compound, space group, system, functional, remark, result, experiment
α-CdSO₄, Pmn2₁, -, GGA-PBE, -, lattice parameter a 6.567 angstrom; b 4.869 angstrom; c-axis length 4.897 angstrom, "a = 6.558, b = 4.698, c = 4.719 Å (diffraction, on the paper's own axes)"
B2 ZrRu, Pm3̄m, -, GGA-PBE, -, lattice parameter a 3.269 angstrom, a = 3.253 Å (diffraction)
pyrochlore Y₂Ti₂O₇, -, -, revPBE, without LO-TO splitting, highest phonon wavenumber at q = 0 (without LO–TO splitting) 737 cm⁻¹, -
orthorhombic Fe₂SiO₄, Pnma, -, r2SCAN0, -, calculated bandgap energy 4.3 eV, -
post-perovskite CaIrO₃, -, -, revPBE, -, atomic volume 12 Å^3/atom, "volume 11.31 Å³/atom (205 K, diffraction)"
C15 ErPt₂, -, -, PBE+D3, -, atomic volume 18 Å^3/atom, volume 18.11 Å³/atom (diffraction)
SrIn2O4, Pnma, -, SCAN, -, calculated minimum direct band gap 2.58 eV, "optical gap 3.8 eV (from a Tauc plot, at an unstated temperature, by diffuse reflectance, on a powder)"
Nowotny–Juza LiZnP, -, r2SCAN-optimized structure, an optimally tuned hybrid with spin-orbit coupling, -, calculated minimum direct band gap 2.64 eV, -
orthorhombic GdSi, Pnma, -, PBE0, -, Gd spin magnetic moment ms 7.20 μB, -
melilite-type Ca₂MgSi₂O₇, -, -, BEEF-vdW, -, calculated minimum direct band gap 5.14 eV, -
tetragonal NaYTe₄O₁₀, P4₂/nbc, r2SCAN-optimized structure, G0W0@PBE, -, calculated bandgap energy 5.1 eV, -
monoclinic V₆O₁₃, C2/m, -, LAK, -, E_f -2.6 eV/atom, formation enthalpy -4420 kJ/mol (298 K)